DFT results

According to r²SCAN, a fluorine-on-oxygen substitution (next to 2 Ta and 1 Y) in O$_8$ScTa$_2$Y (space group P2) (dopant: F, 6.25%) (remark: doubtful) has a maximum spin magnetic moment on a single atom of 0.269 μB.
At the GGA-PBEsol level, the (11-20) surface of MgZnO2 (space group P3m1) (6.5 Å film) shows a mean distance to the closest neighbouring atom of 1.909 Å, a height difference between the highest and lowest nuclei in the film of 4.999 Å and a shortest nearest-neighbor distance of 1.870 Å.
According to GGA-PBEsol, a zinc-on-lithium substitution in Ag$_3$Li (space group P6$_3$/mmc) (biaxial ε$_∥$ = +3% on (0001), 16.7% Zn) has an a of 5.802 Å, a unit-cell edge length c of 4.543 Å, an avg. dopant–NN distance (12 neighbors) of 2.849 Å and a lattice volume change on a per-atom basis of 0.086 %.
According to GGA-PBE, ordered PtGe$_{0.125}$Si$_{0.875}$ (space group Pm) has a ΔE$_f$ of -0.64 eV atom⁻¹.
According to PBE0, TiSiC2 (space group P3m1) has a calculated largest spacing between adjacent energy levels near the Fermi level of 2.194 eV and a calculated occupied-unoccupied gap of 2.194 eV.
At the r²SCAN+D4 level, the (11$\bar{2}$0) ordered GaP$_{0.6}$As$_{0.4}$ surface (space group R3m) (t$_{film}$ = 7.9 Å) shows a calculated direct band gap of 1.931 eV. Experiment gives GaP0.6As0.4 (alloy, F-43m) a smallest direct gap of 2.16 eV (polycrystal, 1e+17 carriers per cm³, 300 K, electroreflectance).
At the optB88-vdW level, S-site Sb (site 2 of 4) in orthorhombic ReMo<sub>3</sub>S<sub>8</sub> (space group No. 44) (6.25% Sb substitution) (remark: doubtful) shows an average DOS within approximately ±0.4 eV of the Fermi level of 0.160 states/eV per atom.
At the WC level, cubic boron nitride shows a calculated direct band gap of 8.740 eV. In experiments on BN (hexagonal (layered), P63/mmc), the smallest direct gap is 6.42 eV (film, 300 K, photocurrent excitation spectroscopy).
At the r²SCAN+rVV10 level, a sheet of molysite (FeCl3) (space group R-3) (1 layer) (remark: not the ground state) shows a conduction band minimum below the vacuum level of 6.55 eV.
According to GGA-PBE, a neutral oxygen vacancy in tungstic oxide (space group Pm$\bar{3}$m) (32-atom simulation cell) (remark: doubtful: the moment doesn't fit the electron count, so bands are partly filled on this k-mesh) has a total spin moment per cell of 0.667 μB and a maximum spin magnetic moment on a single atom of 0.171 μB.
At the GGA-PBE level, BaIn$_2$O$_5$Sr (space group Cm) shows a volume per atom of 17.0 A^3/atom.
According to PBEsol+D3, the (101) bismuth oxyselenide surface (space group I4/mmm) (t$_{film}$ = 3.7 Å) (remark: doubtful: it includes the strain energy of another functional's geometry) has a surface energy of 0.81 J m⁻².